Computed values

| formula | space group | case | functional | remark | result | experiment |
|---|---|---|---|---|---|---|
| Hf3In4 intermetallic | P4/mbm | - | DFT (r2SCAN) | - | Fermi velocity v_F 2.39 10⁵ m/s | - |
| zirconium indium hydride (Zr2InH2) | I4/mmm | - | DFT (r2SCAN) | - | volume 14.2 Å³ per atom | - |
| YPt2Al2 intermetallic | I4/mmm | wavelength: 633, thickness: 10 | DFT (PBE) | - | C*_ab 21; solar absorption efficiency of a flat surface 32 %; T_vis (daylight, 10 nm thick film) 42 %; hyperbolic window width ΔE 0.00 eV; reflectance contrast between polarisations at 633 nm 2 points | - |
| AlB2-type CaGa2 | - | - | DFT (r2SCAN) | - | solar absorption efficiency of a flat surface 50 %; localized surface plasmon resonance quality factor −ε_1/ε_2 at 633 nm 0.00; spectral reflectance at 633 nm 55 %; T_vis (daylight, 10 nm thick film) 29 % | - |
| potassium bismuth titanium oxide (KBiTi2O6) | R3 | - | DFT (r2SCAN) | - | magnetic moment 0.00 μ_B/atom | - |
| lithium chloride (Li3Cl) | P63/m | - | DFT (LDA) | - | TD-DFT optical penetration depth δ_p at λ = 30.4 nm 1227.7 nm; TD-DFT optical penetration depth δ_p at λ = 58.4 nm 41.2 nm; TDDFT reflectance at 30.4 nm 0.02 %; TDDFT reflectance at 58.4 nm 0.60 %; absorption length ratio L_abs(30.4 nm)/L_abs(58.4 nm) 29.8 | - |
| PbLaBiO4 | I4mm | - | HSE06 with spin-orbit coupling | - | fraction of the CBM spin texture along a single axis (HSE06) 50 %; conduction-band-edge spin splitting calculated with HSE06 132 meV; bandgap calculated using HSE06 with SOC 1.66 eV; VB-edge spin splitting Δ_v from HSE06 49 meV; overall uniaxial spin fraction at the conduction band minimum in HSE06 50 %; E_g^dir − E_g (HSE06+SOC) 0.44 eV | - |
| BaMg2(PO4)2 | P21/c | - | r2SCAN, of the electrons alone, at long wavelengths | - | refractive index 1.551; birefringence magnitude 0.007 | - |
| sodium platinum hydride (Na2PtH4) | I4/mmm | - | DFT (r2SCAN) | - | E_form -0.36 eV per atom | - |
| lithium calcium iridium hydride (LiCaIrH6) | P3m1 | - | DFT (r2SCAN) | - | E_form -0.54 eV per atom | - |
| sodium platinum boride (Na5Pt3B) | P-62m | - | r2SCAN, from the optical spectrum | - | intraband plasma frequency 4.32 eV | - |
| Li4Mg2ON2 | P3m1 | - | r2SCAN+rVV10 | - | E_form -1.12 eV per atom | - |
| ScGeH | Pnma | - | DFT (r2SCAN) | - | volume 13.2 Å³ per atom | - |
| lithium palladium copper hydride (LiPd2CuH) | P4/mmm | - | DFT (r2SCAN) | - | volumetric mass density 8.27 g/cm3; E_compound − E_competing phases 8 meV/atom; E_coh per atom 3.49 eV per atom; DOS at E_F 0.26 per eV per atom | - |
| potassium tantalum telluride (KTa3Te6) | R-3 | - | optB86b-vdW | - | volume 32.1 Å³ per atom | - |
| tungsten ruthenium boride (WRu2B5) | P-6m2 | species: O2 | DFT (r2SCAN) | - | energy liberated on incorporation of O2 8.02 eV per molecule; first-step gravimetric O2 capacity 5.5 % | - |
| corundum (aluminum oxide) | - | - | HSE06, on the structure from r2SCAN | - | electronic contribution to the relative permittivity at the HSE06 level 3.05 | electronic permittivity 3.1 (single crystal, 300 K) |
| thallium bismuth oxide (Tl5BiO4) | C2/m | - | optB86b-vdW | - | E_form -0.77 eV per atom | - |
| lead chromium selenide (PbCrSe2) | Cmcm | - | DFT (r2SCAN) | - | m*_DOS,e 0.54 m_0; m*_e along the lightest axis 0.32 m_0; effective electron mass m_n* in the direction of largest mass 1.40 m_0; interband spacing to the next-higher band at the electron band edge 0.36 eV; m*_DOS,h 1.77 m_0; effective hole mass m_h* along the direction of smallest mass 0.49 m_0 | - |
| lutetium copper cadmium selenide (LuCuCd2Se4) | P3m1 | temperature: 300, bands: hse06, carriers: electrons, doping: 19 | strained cells' levels (r2SCAN, without spin-orbit coupling) | - | CBM deformation potential E_def 3.9 eV | - |
| calcium gallium iodide (Ca2Ga2I) | P63/mmc | - | DFT (r2SCAN) | - | smallest principal plasma frequency 0.60 eV; ω_p (maximum over directions) 2.53 eV; √⟨v_F²⟩ 4.48 10⁵ m/s; resistivity scaling figure of merit ρ_0 × λ 50.2 10⁻¹⁶ Ω m²; resistivity–mean free path product along the most favorable axis 34.4 10⁻¹⁶ Ω m²; resistivity–mean free path product along the least favorable axis 592.6 10⁻¹⁶ Ω m² | - |
| Mo2SbS2 | P21/m | - | r2SCAN, for the best-conducting or the mean polarisation | above a zero of ε1 at 0.84 eV that is too damped to count | lowest plasmon energy (best-conducting or mean polarization) 21.70 eV | - |
| silver aluminum chloride (AgAlCl5) | I-4 | - | r2SCAN+rVV10 | - | volumetric mass density 3.16 g/cm3; E_compound − E_competing phases 43 meV/atom; E_coh per atom 3.19 eV per atom; DOS at E_F 0.15 per eV per atom | - |
| Lu2TcAl | Fm-3m | - | r2SCAN+rVV10 | - | volume 19.8 Å³ per atom | - |
| K2GeF6 | P63mc | - | DFT (r2SCAN) | - | volume 14.5 Å³ per atom | K2GeF6 (P-3m1): volume 14.13 Å³/atom (diffraction) |
| thallium mercury tin sulfide (Tl2HgSnS4) | I-42m | - | DFT (r2SCAN) | - | volumetric mass density 6.74 g/cm3; E_compound − E_competing phases 10 meV/atom; E_coh per atom 2.89 eV per atom | density 6.876 g/cm³ (tetragonal, calculated from X-ray cell) |
| lithium palladium telluride (LiPdTe) | P4/nmm | - | DFT (r2SCAN) | - | volumetric mass density 6.83 g/cm3; E_coh per atom 3.33 eV per atom; DOS at E_F 0.519 per eV per atom | - |
| cesium barium fluoride (Cs3BaF5) | Amm2 | - | DFT (r2SCAN) | - | E_form -3.21 eV per atom | - |
| sulvanite Cu3NbTe4 | P-43m | - | DFT (r2SCAN) | - | E_form -0.36 eV per atom | - |
| orthorhombic cobalt ditelluride | Pnnm | - | r2SCAN+rVV10 | - | E_form -0.19 eV per atom | formation enthalpy -19.5 kcal/mol, or -0.282 eV/atom (measured at 603-723 K, corrected to 298 K with estimated heat capacity change, emf cell) |
| rhodium telluride (Rh2Te3) | R-3c | - | DFT (PBEsol) | - | PBEsol temperature derivative of pressure at constant volume and 300 K 2.28 MPa/K; absolute value of the mean linear thermal expansion coefficient at 300 K (PBEsol) 7.0 ppm/°C | - |
| CsCdBi | P213 | - | DFT (PBE) | - | magnetic moment 0.00 μ_B/atom | - |